GGA-PBEsol predicts that MgPbO2 (No. 129) (remark: without LO-TO splitting) has a highest Γ-point phonon frequency of 644 cm-1.

GGA-PBE predicts that Pb6SSe2Te3 (No. 5) (+2.4% biaxial strain in the (100) plane) has a cell volume per atom of 33 A^3/atom.

GGA-PBE gives Fe3CdSn (R3m) (-0.75% biaxial strain in the (0001) plane) a strain component in the direction normal to (0001) of 0.400 %.

revPBE predicts that wurtzite ZnTe (P63mc) has a cell volume per atom of 30 A^3/atom. Measurements on it find a volume of 27.59 Å³/atom (diffraction).

r²SCAN gives OsRuB4 (No. 25) a calculated bandgap of 0.0 eV.

GGA-PBEsol predicts that beta-LiAg (No. 221) has an electronic DOS in a window of about ±0.2 eV centered on the Fermi energy of 0.293 states/eV per atom, an isotropic shear modulus μ (Hill approximation) of 14.61 GPa, a Young's modulus E in the Hill approximation of 39.91 GPa, an elastic tensor component C11 of 53.62 GPa, an elastic tensor component C12 of 47.50 GPa and an elastic tensor component C44 of 35.38 GPa.

GGA-PBE gives HfNiSi2 (No. 51) a D_calc of 7.989 g/cm³, an average distance from each atom to its closest neighbor of 2.451 Å, a lattice parameter a of 7.157 Å, a length of lattice vector b of 3.565 Å, a unit-cell edge length c of 4.779 Å and an average distance from the Ni site to its 6 nearest neighbors of 2.464 Å.

GGA-PBE predicts that VNiSi (F-43m) has a cell volume per atom of 14 A^3/atom.

MACE-MPA-0 (machine-learned potential) predicts that In2AlAs3 (No. 119) (-1% uniaxial strain along [110]) has a cell volume per atom of 27 A^3/atom.

r²SCAN predicts that PtAu4 (No. 229) has a cell volume per atom of 22 A^3/atom.

PW91 predicts that TaWGeSi3 (No. 38) has a calculated bandgap of 0.0 eV.

rev-vdW-DF2 gives ZrGeTe4 (No. 36) a calculated direct band gap of 0.475 eV.